DFT results

When Bi4GeTe7 (space group P-3m1) is calculated with HSE06, the computed band gap is 0.95 eV. Experimentally, it has a band gap of 0.21 eV (powder, temperature dependence of resistivity in the intrinsic region).
When Cu2VI5 (space group Cm) is calculated with r2SCAN, the density is 5.37 g cm⁻³, the energy above the convex hull of competing phases is 33 meV atom⁻¹, the cohesive energy per atom is 2.78 eV/atom and the density of states at the Fermi energy is 0.61 per eV per atom.
When BSCl (space group P3m1) is calculated with optB86b-vdW, the E_f is -0.71 eV/atom.
We ran r2SCAN on YTiNbO6 (space group P2_1/c) and found that its E_f is -3.41 eV/atom.
When Ag3Si4H4I3 (space group P-1) is calculated with r2SCAN, the atomic volume is 26.2 Å^3/atom.
When Y2ZnSe4 (space group R-3m) is calculated with r2SCAN, the net magnetic moment μ is 0.00 μB/atom.
We ran r2SCAN on LuZr2As3 (space group R-3m) and found that its E_f is -1.43 eV/atom.
When a (101) slab of GeS2 (space group I4_1/a) is calculated with r2SCAN, the specific surface energy is 0.11 J/m².
We ran HSEsol on K40Cu7AsO16Se8 (space group Imm2) and found that its E_f is -1.15 eV/atom.
We ran r2SCAN on AlTcSi23O47 (space group P1) (remark: the magnetic order is undecided) and found that its largest site-resolved magnetic moment is 2.69 μB, its J_s is 0.05 T and its E(lowest non-FM order) − E(FM) is 0.0 meV per magnetic atom.
When a (101) slab of Ta3VP4 (space group Pmm2) is calculated with r2SCAN, the specific surface energy is 2.47 J/m².
We ran r2SCAN on Al2(TeO3)3 (space group P6_3/m) and found that its shear modulus G is 26 GPa and its modulus of elasticity in tension is 68 GPa.
When a (001) slab of ThAu2InAl (space group Pnma) is calculated with r2SCAN, the E_ad (intact NH3, r2SCAN) is -1.23 eV.
When Gd12V11O36 (space group P-1) is calculated with r2SCAN, the shear modulus G is 85 GPa and the modulus of elasticity in tension is 219 GPa.
When the H interstitial (H_i) in CaYGaGeO6 (space group Pm) is calculated with the study of a defect in HSE06 (on r2SCAN+rVV10's structures), the depth of the hydrogen interstitial donor level below the conduction band edge, from HSE06 is 0.24 eV, the HSE06 acceptor ionisation energy of the defect, measured from the top of the valence band is 4.90 eV and the ionisation energy of the defect's deepest level with respect to the nearer band edge (HSE06) is 0.24 eV.
When Cd3SiAs2S2 (space group P-4m2) is calculated with r2SCAN, the computed band gap is 0.42 eV.
When Pt2NiGa (space group P4/mmm) is calculated with r2SCAN, the E_f is -0.47 eV/atom.
When GdIn7Se20 (space group P21) is calculated with r2SCAN+rVV10, the atomic volume is 28.6 Å^3/atom.
When InGa2O3N (space group R3m) is calculated with an optimally tuned hybrid (PBE-based), the SR exact-exchange weight from optimal tuning is 21.9 % and the spatial spread of the Wannier orbital on which the hybrid functional is tuned is 1.75 Å².
We ran HSE06 on Cs4In3AlSi2P8 (space group P222) and found that its computed band gap is 1.49 eV.
We ran r2SCAN+rVV10 on Cs3Mn2Se4 (space group Cmcm) and found that its largest site-resolved magnetic moment is 4.13 μB, its J_s is 0.00 T and its E(lowest non-FM order) − E(FM) is -176 meV per magnetic atom.
When SmRhO3 (space group P2_1/m) is calculated with r2SCAN+rVV10, the atomic volume is 11.7 Å^3/atom. As measured, SmRhO3 (Pnma) has a volume of 11.81 Å³/atom (294 K, diffraction).
We ran r2SCAN on La4CdGa3 (space group Cm) and found that its density is 6.26 g cm⁻³, its energy above the convex hull of competing phases is 49 meV atom⁻¹, its cohesive energy per atom is 3.73 eV/atom and its density of states at the Fermi energy is 0.67 per eV per atom.
When CdZnS2 (space group P2/m) is calculated with r2SCAN+rVV10, the E_f is -0.82 eV/atom.